{"compound": "trigonal Hf3Se6Te4Zr2", "space_group": "P3m1", "system": "Ta-for-Zr substitution (Ta_Zr) (site 1 of 2), 1 in 6", "method": "r2SCAN+D3(BJ)", "DOS within ~0.4 eV of E_F [states/eV per atom]": 0.252}
{"compound": "(110) xenotime-type scandium orthoarsenate surface", "system": "4.8 Å film", "method": "HSE06 hybrid DFT", "calculated E_g^dir [eV]": 5.211}
{"compound": "monoclinic Cu2HgS3SnTe", "space_group": "Cm", "system": "P-for-S substitution (P_S) (site 2 of 2), 1 in 12", "method": "r2SCAN meta-GGA", "DOS within ~0.4 eV of E_F [states/eV per atom]": 0.298}
{"compound": "(100) tetragonal FeHfMnSi2 surface", "space_group": "I-4m2", "system": "7.4 Å film", "method": "r2SCAN meta-GGA", "net magnetization [Bohr magnetons per atom]": 0.99}
{"compound": "(10-10) hexagonal Cu2Mg surface", "space_group": "P63/mmc", "system": "8.5 Å film", "method": "HSE06 hybrid DFT", "calculated E_gap [eV]": 0.00, "expt.": "bulk Cu2Mg (Fd-3m): band gap = 0 eV (a metal, no gap)"}
{"compound": "Sr2HfPt4Ge3", "space_group": "C222", "system": "Au substituting for Pt (site 1 of 3), 1 in 12", "method": "r2SCAN meta-GGA", "remark": "doubtful: two programs disagree under PBEsol", "cell length c [Å]": 10.86}
{"compound": "LaY3S6", "space_group": "P21/m", "system": "(010) surface, 6.0 Å film", "method": "r2SCAN meta-GGA", "γ_surf [J m-2]": 0.92}
{"compound": "rhombohedral Ba2NbO6Tl", "space_group": "R-3", "system": "neutral O vacancy (V_O), 30-atom cell", "method": "r2SCAN meta-GGA", "mean outward relaxation of the nearest neighbours around the defect [Å]": 0.021, "largest atomic shift in the host crystal [Å]": 0.618}
{"compound": "monoclinic Au2Ca2Ga2Mg3Zn", "space_group": "C2", "method": "PET-MAD-S 1.6 (machine-learned potential)", "shear modulus (VRH average) [GPa]": 30.73, "Young's modulus (Voigt–Reuss–Hill average) [GPa]": 77.95, "highest zone-center phonon frequency of the computed cell [1/cm]": 330.3, "VRH Poisson's ratio": 0.268, "speed of sound (longitudinal, polycrystalline) [km s⁻¹]": 4.036, "shear sound speed (polycrystalline) [km s⁻¹]": 2.272}
{"compound": "(101) tetragonal Al5Ni4Ru surface", "space_group": "P4/mmm", "system": "11.4 Å film", "method": "r2SCAN meta-GGA", "WF [eV]": 4.38}
{"compound": "Cu2InSn", "space_group": "Pmmn", "method": "r2SCAN meta-GGA", "enthalpy of formation [eV per atom]": 0.00}
{"compound": "(0001) rhombohedral Al2Fe5 surface", "space_group": "R-3m", "system": "11.6 Å film", "method": "r2SCAN meta-GGA", "remark": "doubtful: it includes the strain energy of another functional's geometry", "γ_surf [J m-2]": 2.46}